compound; symmetry; functional; remark; calculated energy band gap [eV]; experimental value
rhombohedral LiY2SbO6; #146; DFT-HSE06; -; 5.49; -
rhombohedral Ni2Ir3Ga3; #166; DFT-r2SCAN; -; 0.00; -
triclinic CsWO3F; #2; DD-r2SCANH with spin-orbit coupling; -; 7.59; -
triclinic CaCd15Ge15SiAs32; #1; HSEsol; -; 0.68; -
monoclinic AgTaMoS4; #10; DFT-HSE06; -; 0.15; -
tetragonal BaCaSi; #129; DFT-HSE06; -; 0.42; -
Ag4Nb5MoO15F5; P1; r2SCAN+rVV10; -; 1.68; -
rocksaline MgWN2; -; DFT-r2SCAN; -; 1.18; -
tetragonal LaAuO; #129; G0W0 with spin-orbit coupling; -; 0.64; -
orthorhombic EuHfS3; #62; DFT-HSE06; -; 1.22; -
ZnGa2TiN4; Pmn21; DFT-HSE06; -; 4.02; -
monoclinic ordered PtIn0.5Ga0.5; #11; DFT-r2SCAN; -; 0.00; -
YCu2ScS4; Pm; DD-r2SCANH with spin-orbit coupling; -; 1.90; -
SrSc4Ru2Sn; Cmcm; r2SCAN+rVV10; -; 0.00; -
tetragonal Th3O4Te2; #139; DFT-HSE06; -; 1.57; -
monoclinic AgCuSiSe3; #9; DFT-HSE06; -; 1.38; -
NaBiTe2; Fd-3m; DFT-r2SCAN; -; 1.56; -
Ge29Se27; Cm; r2SCAN+D4; -; 0.00; -
rhombohedral MgAl2Te2S2; #166; G0W0 with spin-orbit coupling; -; 3.48; -
triclinic Ba18Y11IrMo6O54; #2; DFT-HSE06; -; 0.96; -
cubic Y3SbSe3; #214; DFT-HSE06; -; 0.88; -
Bi5As11O23; P1; r2SCAN+rVV10; -; 2.54; -
In3GaTe4; P63/mmc; r2SCAN+rVV10; -; 0.70; -
Ta2NbS6; C2/m; rev-vdW-DF2; -; 0.00; -
monoclinic V2Mo2O11; #12; DFT-HSE06; -; 1.80; -
orthorhombic ZnAl2SiN4; #26; DD-r2SCANH with spin-orbit coupling; -; 5.93; -
trigonal TlCuSc2O4; #164; HSEsol; -; 0.70; -
Sm4CdZnPd2O12; P-1; DFT-r2SCAN; 4f levels left out; 1.49; -
Ti11SnO24; P-31m; DFT-HSE06; -; 3.57; -
triclinic MgMoO4 (magnesium molybdate); #2; DFT-HSE06; -; 5.81; MgMoO4 (C2/m): band gap 4.97 eV (single crystal, optical absorption edge)
hexagonal KTaSe2; #194; DD-r2SCANH with spin-orbit coupling; -; 1.17; -
cubic W4SiTe8; #216; DFT-HSE06; -; 0.00; -